First-principles data

Formula	Space group	Case	Method	Remark	Result	experimental value
Ti2CrCo	Fm-3m, #225	-	BEEF-vdW	-	density of electronic states g(E) within roughly 0.4 eV on either side of the Fermi level 1.064 states/eV per atom; electron spin polarization in an energy window around EF -28.77 %; maximum local spin moment 0.558 μB	-
Pt2SSeTe2	P-3m1, #164	Br_S defect, 1 of 6 replaced	r²SCAN+D3(BJ)	-	density of electronic states g(E) within roughly 0.4 eV on either side of the Fermi level 0.389 states/eV per atom	-
rock-salt indium monotelluride	-	Sb_In defect, doped with 3.7% antimony	HSE06	doubtful: the k-mesh, or the interpolation on it, may be too coarse	density of electronic states g(E) within roughly 0.4 eV on either side of the Fermi level 0.420 states/eV per atom	-
SrMg4Pd2	P42/mnm	Au substituting for Pd, 1 in 8	optPBE-vdW	-	density of electronic states g(E) within roughly 0.4 eV on either side of the Fermi level 0.430 states/eV per atom	-
D022 NbPd3	-	-	LDA	-	density of electronic states g(E) within roughly 0.4 eV on either side of the Fermi level 0.516 states/eV per atom	-
ZrTiMoCu	F-43m, #216	Hf_Ti defect, 1 of 8 replaced	optB88-vdW	-	density of electronic states g(E) within roughly 0.4 eV on either side of the Fermi level 0.769 states/eV per atom	-
ScCu2O4	C2/c, #15	Y_Sc defect, 1 of 4 replaced	r²SCAN+D3(BJ)-ATM	doubtful: the cells may differ in a second way, such as a distortion that only some of them made, so their differences needn't come from the stated change	density of electronic states g(E) within roughly 0.4 eV on either side of the Fermi level 0.190 states/eV per atom	-
TiNiSi-type MnCoGe	-	-	HSE06	-	density of electronic states g(E) within roughly 0.4 eV on either side of the Fermi level 0.305 states/eV per atom; electron spin polarization in an energy window around EF 2.49 %; maximum local spin moment 3.861 μB	ordered moment = 3.54 μB (for Mn, 1.2 K, neutron powder diffraction)